* monoclinic C18H15NO2 (P21, no. 4): MACE-MPA-0+D3(BJ) (machine-learned potential) volume 10 Å³ per atom; vs experiment: volume 9.53 Å³/atom (193 K, diffraction)
* orthorhombic Ba2HfZrF12 (C222, no. 21): HSE06 formation energy -4.1 eV per atom
* cubic Ag2ZnO4 (Fd-3m, no. 227): r²SCAN (remark: doubtful: a missing or small moment may come from starting with too little spin, or none) calculated band gap 0.0 eV
* cubic BeHg3S4 (P-43m, no. 215), under 0.5 GPa pressure: GGA-PBEsol electron effective mass 0.09 electron masses
* corundum-type V2O3 (R-3c, no. 167), +1% biaxial (11-20) strain at constant perpendicular cell length: r²SCAN mean distance to the nearest neighbour 1.982 Å, shortest distance from V to its first shell of neighbours 1.981 Å, longest distance from V to its first shell of neighbours 2.084 Å
* Ru4IrCoSi2 (P-4m2): BLYP magnetic moment 0.2 μB per atom
* orthorhombic Li2AuTaSe2S2 (Fmm2, no. 42): PET-MAD-S 1.6 (machine-learned potential) bulk modulus 35 GPa
* MnPdNi6 (P-6m2): r²SCAN volume 12 Å³ per atom
* Al2SSe2 (Cc), +0.5% uniaxial strain along [001]: HSE06 calculated band gap 3.7 eV
* trigonal Ba3NiNb2O9 (P-3m1, no. 164), uniaxially strained by -0.75% along [11-20]: r²SCAN (remark: doubtful) electron effective mass 1.16 electron masses
* ZrCoNiZn (F222): LDA density of states within about 0.2 eV of the Fermi level 0.686 states/eV per atom, mean Fermi velocity 3.141 10⁵ m/s
* tetragonal BeCdGe2As4 (I-42m, no. 121), using the BeZnGe2As4 cell parameters: HSE06 calculated band gap 0.4 eV